cubic Pt (platinum) (space group Fm-3m), decohesion at a (111) layer of interstitial hydrogen atoms, Γ_H = 3.72 nm⁻² (1 per 4 primitive 2D cells), cell charge q = 0, cut between atomic planes spaced by 2.27 Å, post-cleavage state with H on the geometry-optimized surface
functional: r2SCAN
remark: a lower, probably false magnetic state was set aside
work function (of the face with H): 5.55 eV

hexagonal AlN (aluminum nitride) (space group P6_3mc), (01-12) facet, wurtzite structure, 18.3 Å slab, relaxed in the 1×1 cell, a corrugated cut whose sides interlock by 0.61 Å, with N outermost on both sides
functional: r2SCAN
remark: may depend on the slab's thickness
work function (the lower of its 2 distinct values): 4.54 eV
work function (the higher of its 2 distinct values): 5.53 eV

tetragonal NbAl3 (niobium trialuminide) (space group I4/mmm), (211) facet, outer planes as cut: Nb/Al/Al/Al at depths of 0.0/0.4/0.8/1.3 Å, axes: 3.8 × 3.8 × 8.6 Å
functional: r2SCAN+rVV10//rev-vdW-DF2
remark: not checked against measurements
work function: 3.71 eV

hexagonal VSi2 (vanadium disilicide) (space group P6_222), (10-11) facet, outer planes as cut: V/VSi/Si/Si2 at depths of 0.0/0.6/1.1/1.7 Å
functional: RPBE//rev-vdW-DF2
remark: not checked against measurements
work function: 3.56 eV
observed: VSi2 (P6222): work function = 3.2 eV (298 K)

cubic RhAl (rhodium aluminide) (space group Pm-3m), (211) facet
functional: RPBE//rev-vdW-DF2
remark: not checked against measurements
work function: 4.29 eV

tetragonal Mo5Si3 (pentamolybdenum trisilicide) (space group I4/mcm), (100) facet, outer planes as cut: Mo2/Si2/Mo2/Mo2Si2 at depths of 0.0/0.6/1.4/2.2 Å, axes: 9.7 × 9.7 × 4.9 Å
functional: rev-vdW-DF2
remark: not checked against measurements
work function: 4.75 eV

orthorhombic ScSi (scandium monosilicide) (space group Cmcm), (010) facet, outer planes as cut: Si/Sc/Sc/Si at depths of 0.0/0.6/2.8/3.3 Å, axes: 4.0 × 9.9 × 3.7 Å
functional: r2SCAN+rVV10//rev-vdW-DF2
remark: not checked against measurements
work function: 4.92 eV

Al3Sc (scandium trialuminide), (223) facet, L12 structure, unreconstructed, vicinal to (111), lowest-energy edge termination in PBEsol at midway chemical potentials, whose least coordinated atom is Sc with 7 neighbours, with 0.33 more Sc atoms per period than the crystal and its terraces would have
functional: PBEsol
remark: not checked against measurements
work function: 4.07 eV

hexagonal WAl5 (10-12) surface (space group P6_322), outer planes as cut: Al2/Al2/AlW/Al2 at depths of 0.0/0.5/1.0/1.5 Å
functional: rev-vdW-DF2
remark: not checked against measurements
work function: 4.39 eV

orthorhombic HfSi (hafnium monosilicide) (space group Pnma), (101) facet, outer planes as cut: Hf/Hf/HfSi/Si at depths of 0.0/0.4/1.5/1.9 Å, axes: 6.9 × 3.8 × 5.2 Å
functional: optB88-vdW//rev-vdW-DF2
remark: not checked against measurements
work function: 3.96 eV

NiSi2 (nickel disilicide), (110) facet, fluorite structure, unreconstructed, terrace ending in a whole Si-Ni-Si layer, vicinal to (111), second lowest-energy edge termination in PBEsol at midway chemical potentials, whose least coordinated atom is Ni with 4 neighbours, with 1 fewer Si atom per period than the crystal and its terraces would have
functional: PBEsol
remark: not checked against measurements
work function: 4.66 eV

WSi2 (tungsten disilicide), (3 2 -1)-oriented surface, C11b structure, unreconstructed, vicinal to (110), lowest-energy edge termination in PBEsol at midway chemical potentials, whose least coordinated atom is Si with 5 neighbours, stoichiometric
functional: RPBE on rescaled PBEsol geometries
remark: not checked against measurements
work function: 4.34 eV

Ta(110) under 1.5% of biaxial compression
functional: r2SCAN+rVV10
work function: 5.06 eV

cubic NiAl (nickel monoaluminide) (space group Pm-3m), (301) facet, unreconstructed stepped surface with Al-terminated (100) terraces, edge termination ranked second in stability by PBEsol at midpoint chemical potentials, minimum coordination number 6 (on Al), Al-enriched by 0.5 atoms per period vs. bulk and terraces
functional: RPBE on rescaled PBEsol geometries
remark: not checked against measurements
work function: 4.11 eV
observed: NiAl (CsCl structure (B2), Pm-3m): work function = 4.81 eV ((110) face, photoemission low-energy cutoff)

cubic TiN (titanium nitride) (space group Fm-3m), (221) facet, unreconstructed stepped surface with N-terminated (111) terraces, edge termination ranked second in stability by PBEsol at midpoint chemical potentials, minimum coordination number 2 (on N), N-enriched by 0.33 atoms per period vs. bulk and terraces
functional: r2SCAN+rVV10 on rescaled PBEsol geometries
remark: not checked against measurements
work function: 7.48 eV
observed: TiN (Fm-3m): work function = 4.6 eV

cubic Cu (copper) (space group Fm-3m), cleavage fracture on a (111) plane decorated with P_Cu substitutional defects, Γ_P = 4.52 nm⁻² (1 per 4 primitive 2D cells), cell charge q = 0, cut between atomic planes spaced by 2.06 Å, post-cleavage state with P on the geometry-optimized surface
functional: r2SCAN
work function (of the face with P): 4.62 eV